First-principles data

Compound & Symmetry & Functional & Remark & Result & lab value \\
\hline
InSb(110) slab & - & DFT (r2SCAN) & - & ionization potential 4.73 eV & ionisation energy 4.77 eV (single crystal, (110) face, 300 K, p-type, 5e14 cm-3, photoelectric emission) \\
211 MAX phase AlCTi2 & - & DFT (PBEsol) & - & shear modulus μ 120 GPa; Young's modulus (Y) 282 GPa & shear modulus 118 GPa (polycrystal, ultrasonic speeds of sound), Young's modulus 277 GPa (polycrystal, ultrasonic speeds of sound) \\
Dy(20-21) slab & #194 & r²SCAN+rVV10 & - & E_surf 1.27 J/m² & - \\
MoO12Pr6 & #148 & DFT (r2SCAN) & 4f moments left out & total magnetic moment per atom 0.00 μB/atom & - \\